Simulation summary

skutterudite RhAs3 was studied in rVV10, where its volume equals 20.4 Å³/atom. Experimentally, it has a volume of 18.86 Å³/atom (diffraction).

zinc-blende ZnTe was studied in r2SCAN+D4, where its highest phonon at Γ with LO-TO splitting equals 207 cm⁻¹ and its LO phonon at Γ equals 207 cm⁻¹. In experiments on it, the zone-centre LO phonon is 25.5 meV, or 206 cm⁻¹ (300 K).

Within RPBE, trigonal Li2ZrF6 is found to have a formation energy of -3.33 eV/atom.

TeI4 (space group No. 141) was studied in r2SCAN, corrected for spin-orbit coupling, where its calculated band gap equals 1.65 eV.

KOs2O6 (space group Fd-3m) was studied in BLYP, where its lattice constant a equals 10.284 Å. In experiments on it, a = 10.086 Å (diffraction).

BiCuOSe (space group No. 129) was studied in DFT-PBE, where its formation energy equals -0.64 eV/atom.

ilmenite-type CoTiO3 was studied in optB86b-vdW, where its formation energy equals -2.25 eV/atom. In the lab, it shows a formation enthalpy of -1207.5 kJ/mol (trigonal, 298 K).

CeIr2 (space group No. 227) was studied in OFR2, where its formation energy equals -0.79 eV/atom.

Within HSE06 with spin-orbit coupling, Cs2CdGe3Se8 (space group No. 19) (on the r2SCAN+rVV10 structure) is found to have a calculated band gap of 2.34 eV. Experiment gives it a band gap of 2.49 eV (orthorhombic).

Within LAK, perovskite TbMnO3 (remark: 4f moments left out) is found to have a net magnetic moment of 0.80 μB/atom.

Within DFT-PBEsol, Cs2HgSn3Se8 (space group No. 19) is found to have a formation energy of -0.58 eV/atom.

Ni3Ti-type HfPd3 was studied in MACE-MPA-0 (a learned potential that was trained on PBE), at its own relaxed structure and not DFT's, where its volume equals 16.2 Å³/atom. In the lab, it shows a volume of 15.57 Å³/atom (diffraction).

Within PBE+D3, CaFe2O4-type SrIn2O4 is found to have a formation energy of -2.05 eV/atom.

Within rev-vdW-DF2, alpha-SrAl2O4 is found to have a volume of 13.8 Å³/atom. Experimentally, it has a volume of 13.71 Å³/atom (diffraction).

thiospinel CuV2S4 was studied in B3LYP, where its lattice constant a equals 10.078 Å. Experiment gives it a = 9.824 Å (spinel).

Within revTPSS, NbCo3 (space group No. 186) is found to have a volume of 11.9 Å³/atom.

Within PBE+D3, BaMn2As2 (space group No. 139) is found to have a longitudinal speed of sound of 4.01 km/s, a transverse speed of sound of 2.35 km/s and a Debye temperature of 279 K. As measured, it has a Debye temperature of 246 K (tetragonal ThCr2Si2-type, calorimetric, low-temperature heat capacity).

CrP4 (space group C2/c) was studied in MS2, where its volume equals 15.5 Å³/atom.

CsB3O5 (space group No. 19) (on the r2SCAN structure) was studied in G₀W₀@HSE06, where its calculated least direct gap equals 9.29 eV. When it is measured, the optical gap is 7.42 eV (absorption edge).

OsGe2 (space group C2/m) was studied in PBE0, where its lattice constant a equals 8.983 Å, its lattice constant b equals 3.080 Å, its lattice constant c equals 7.691 Å and its cell angle β equals 119.22 degrees.

Within B3LYP, CsTmCdTe3 (space group No. 63) (on the r2SCAN+rVV10 structure) (remark: 4f levels left out) is found to have a calculated band gap of 2.65 eV. As measured, it has a band gap of 2.01 eV (orthorhombic).

rock-salt LiCl (on the r2SCAN structure) was studied in an optimally tuned hybrid, where its calculated band gap equals 9.88 eV. In the lab, it shows a band gap of 9.4 eV (NaCl structure).

Within optB86b-vdW, Eu2O2(SO4) (space group No. 15) is found to have a spin moment of Eu of 6.04 μB and a spin moment of O of 0.25 μB.

cubic Cs2SnBr6 was studied in vdW-DF3-opt2, where its lattice constant a equals 10.756 Å. Measurements on Cs2SnBr6 (Fm-3m) find a = 10.8 Å.